Bi$_{2}$O$_{2}$Se (bismuth oxyselenide) [I4/mmm, tetragonal] (-4.5% [001] uniaxial strain, lateral dimensions fixed) was studied in mBJ, where its theoretical band gap equals 0.99 eV. Within HSE06, F4 Mn1 Ni1 [Cmmm, orthorhombic] is found to have a theoretical band gap of 4.06 eV. Within PBE+D3(BJ), S1 Se1 W1 [P$\bar{6}$m2, hexagonal] (at a pressure of 3 GPa) is found to have a theoretical band gap of 0.39 eV. In experiments on S1 Se1 W1 (P3m1), the optical gap is 1.9 eV (film, 1 layer, 0 K, photoluminescence). Within PBE, Hf1 S2 Se2 Zr1 [Cm, monoclinic] (+2.25% uniaxial deformation along [001]) is found to have a theoretical band gap of 0.50 eV. Within WC, Fe3Co2Pd [P4/mmm] (on the lattice of Fe3Co2Ni) is found to have a theoretical band gap of 0.00 eV. TaP (tantalum phosphide) [I4$_{1}$md, tetragonal] (under +3.38% shear between [100] and [001]) was studied in PBEsol, where its theoretical band gap equals 0.00 eV. When unstrained TaP (I41md) is measured, the band gap is 0 eV (metallic, no gap). Within WC, Fe1 Mn3 [Pmmm, orthorhombic] (remark: doubtful) is found to have a theoretical band gap of 0.00 eV. Within PBEsol, a freestanding sheet of MoO$_{3}$ (molybdic oxide) (remark: doubtful) is found to have a theoretical band gap of 1.64 eV. Within LDA, Mo2 S3 Se5 W2 [P3m1, trigonal] ((0001) plane strained biaxially by +1.6%) is found to have a theoretical band gap of 0.31 eV. Within PBE, ZrSiS [P4/nmm] (at 6 GPa) is found to have a theoretical band gap of 0.00 eV. In the lab, ZrSiS (tetragonal layered, P4/nmm) at ambient pressure shows a band gap of 0 eV (metallic, no gap). Within r2SCAN, Hf1 Nb2 O8 V1 [Cmmm, orthorhombic] (+1.6% uniaxial deformation along [001]) is found to have a theoretical band gap of 0.00 eV. Within HSE06, O3 Pb1 Ru1 [Pm$\bar{3}$m, cubic] (at a pressure of 2.5 GPa) is found to have a theoretical band gap of 0.00 eV. Within PBEsol, ZnCdAl [P4mm] (-1% uniaxial strain along [110]) is found to have a theoretical band gap of 0.00 eV. Within PBEsol, Na$_{3}$VO$_{4}$ (trisodium vanadate) [I$\bar{4}$2m, tetragonal] is found to have a theoretical band gap of 3.87 eV. Al2 In1 N1 P2 [I$\bar{4}$m2, tetragonal] was studied in HSE06, where its theoretical band gap equals 1.01 eV. L12 Pd3Au [Pm-3m] (+2% biaxial strain in the (110) plane) was studied in RPBE, where its theoretical band gap equals 0.00 eV. Within PBE, famatinite-type Cu$_{3}$AsSe$_{4}$ is found to have a theoretical band gap of 0.00 eV. When Cu3AsSe4 (I-42m) is measured, the band gap is 0.88 eV (298 K). Within LDA, Al2 As2 In1 P1 [P3m1, trigonal] is found to have a theoretical band gap of 1.35 eV. Within GW (G₀W₀@LDA), CuAu-I Ga$_{0.5}$Al$_{0.5}$As ((001) plane strained biaxially by -1.5%) is found to have a theoretical band gap of 1.38 eV. Within PW91, Zn$_{3}$As$_{2}$ (zinc arsenide) [Pn$\bar{3}$m, cubic] (at a pressure of 4 GPa) is found to have a theoretical band gap of 0.00 eV. As measured, Zn3As2 (α) at ambient pressure has a band gap of 0.93 eV (298 K). As1 Be1 Li1 [P4/nmm, tetragonal] (-2% uniaxial deformation along [100]) was studied in PBE0@PBE, where its theoretical band gap equals 2.16 eV. Within PBE, 4H-SiC [P63mc] (+3% biaxial strain in the (0001) plane) is found to have a theoretical band gap of 1.99 eV. As measured, SiC (4H, P63mc) has a band gap of 3.28 eV (p-type). La2 Lu1 O6 Y1 [Pm, monoclinic] was studied in B3LYP, where its theoretical band gap equals 5.89 eV. Ge2 Hf1 O8 Zr1 [Pmm2, orthorhombic] was studied in PBE+D3(BJ), where its theoretical band gap equals 1.08 eV. Within PBE, Ge3 Pb1 Si2 [C222, orthorhombic] ((010) plane strained biaxially by -3%) is found to have a theoretical band gap of 0.00 eV. Within GW (G₀W₀@LDA), KNbO3 [Pm-3m] is found to have a theoretical band gap of 2.58 eV. S1 Se1 Te2 Zn4 [P3m1, trigonal] was studied in PBE, where its theoretical band gap equals 0.30 eV. P-gold monobromide (-0.75% uniaxial deformation along [100]) was studied in HSE06@PBE, where its theoretical band gap equals 2.36 eV. Lu1 Mn1 Rh2 [Fm$\bar{3}$m, cubic] was studied in LAK, where its theoretical band gap equals 0.00 eV. Within rev-vdW-DF2, Bi1 Sb3 Se2 Te4 [Cm, monoclinic] (+0.75% uniaxial deformation along [010]) (remark: doubtful: the gap is so narrow that the bands may be crossed or inverted) is found to have a theoretical band gap of 0.08 eV. As4 In6 P1 Sb1 [R3, rhombohedral] was studied in LDA, where its theoretical band gap equals 0.00 eV. chalcopyrite MgSiN2 [I-42d] was studied in HSE06, where its theoretical band gap equals 4.72 eV. As measured, MgSiN2 (wurtzite-type superstructure, orthorhombic, Pna21) has a band gap of 5.6 eV (powder, X-ray absorption and emission spectroscopy).